Simulation summary

Task: estimate the MACE-MPA-0 (machine-learned potential) result for tetragonal CsInNb2O7 [P4/mmm].
Answer: formation energy -2.2 eV per atom

Measurements on O3Y2 (Ia-3) find a shear modulus of 67 GPa, a Poisson's ratio of 0.298 (293 K), a longitudinal speed of sound of 6.88 km/s (at room temperature, by a pulse-echo method, on a polycrystal) and a transverse speed of sound of 3.712 km/s (polycrystal, 99.7% dense, ultrasonic). Measurements on O3Y2 (bixbyite, Ia-3) find a Young's modulus of 175 GPa.
Task: estimate the MACE-MPA-0 (machine-learned potential) result for monoclinic O3Y2 [P2_1/m].
Answer: shear modulus (Hill average) 35.65 GPa, Young's modulus (Hill average) 98.52 GPa, energy relative to the Ia-3 structure 90.09 meV/atom, Poisson's ratio (Hill average) 0.382, longitudinal speed of sound in a polycrystal 5.914 km/s and transverse speed of sound in a polycrystal 2.588 km/s

In the lab, Co (Fm-3m) shows a Young's modulus of 199.7 GPa (β (fcc), 298 K), a C11 of 225 GPa (298 K), a C12 of 160 GPa (298 K) and a C44 of 92 GPa (298 K). In the lab, Co (P63/mmc) shows a shear modulus of 74.82 GPa (polycrystal, 298 K).
Task: estimate the EAM (force field) result for Co [Fm-3m].
Answer: shear modulus (Hill average) 59.91 GPa, Young's modulus (Hill average) 161.4 GPa, elastic constant C11 213.4 GPa, elastic constant C12 157.4 GPa, elastic constant C44 99.05 GPa and highest zone-centre vibration of the computed cell 315.6 cm⁻¹

Task: estimate the SCAN result for orthorhombic PbSe [Cmcm] (remark: doubtful: it includes the strain energy of another functional's geometry).
Answer: energy relative to the rocksalt structure 37.98 meV/atom

Q: What does AM05 give for TiNbAl6 [Cmmm] (remark: doubtful: it includes the strain energy of another functional's geometry)?
A: The formation energy is -0.4 eV per atom.

Task: estimate the PBEsol result for hexagonal B2Ta.
Answer: lowest optical phonon at the zone centre (negative if imaginary) 413.0 cm⁻¹

Q: What does rev-vdW-DF2 give for rhombohedral ordered Hg0.5Zn0.5Te [R3m] ((0001) biaxial strain, ε∥ = +3%, ε⊥ = 0)?
A: The energy relative to the unstrained cell is 15.45 meV/atom and the mean in-plane stress, positive in tension is 2.364 GPa.

Task: estimate the LDA result for rhombohedral ordered In0.2Ga0.8P [R3m].
Answer: computed band gap 0.8 eV

Measurements on unstrained Ga2HgS4 (I-4) find a band gap of 2.84 eV (300 K, same data interpreted as direct gap, unpolarized, optical measurements).
Task: estimate the HSE06@PBE result for defect chalcopyrite Ga2HgS4 ([001] axis strained uniaxially by -1%).
Answer: computed band gap 2.7 eV

Q: What does MACE-MPA-0 (machine-learned potential) give for RhNiAl2 [P4/mmm] (+1.2% uniaxial strain along [001])?
A: The lowest optical phonon at the zone centre (negative if imaginary) is 127.0 cm⁻¹.

Q: What does PBEsol give for rhombohedral Co8NbTa2Ti [R3m]?
A: The volume is 12 Å³ per atom.

Q: What does r2SCAN give for Ta3TiSi8 [C222]?
A: The lattice constant a is 8.382 Å, the lattice constant b is 8.619 Å, the lattice constant c is 4.774 Å, the density is 7.852 g/cm³, the mean distance to the nearest neighbour is 2.533 Å and the shortest distance from Si to its first shell of neighbours is 2.496 Å.

Q: What does PET-OMat-S (machine-learned potential) give for orthorhombic AsNbPTa [Imm2] ([100] axis strained uniaxially by -1%)?
A: The energy relative to the unstrained cell is 1.184 meV/atom and the uniaxial stress, positive in tension is -2.152 GPa.

Task: estimate the Stillinger-Weber (force field) result for a sheet of MoSe2 (+1% uniaxial strain along a shortest lattice vector, other dimensions held).
Answer: energy relative to the unstrained cell 1.074 meV/atom and uniaxial stress, positive in tension 1.075 N/m

Q: What does r2SCAN+D4 give for rocksalt PTm (remark: not the ground state)?
A: The magnetic moment is 0.9 μB per atom.

When N4Sn3 (γ, spinel, Fd-3m) is measured, the band gap is 1.55 eV.
Task: estimate the LDA (VWN) result for beta-N4Sn3 (remark: doubtful: the gap is so narrow that the bands may be crossed or inverted).
Answer: computed band gap 0.1 eV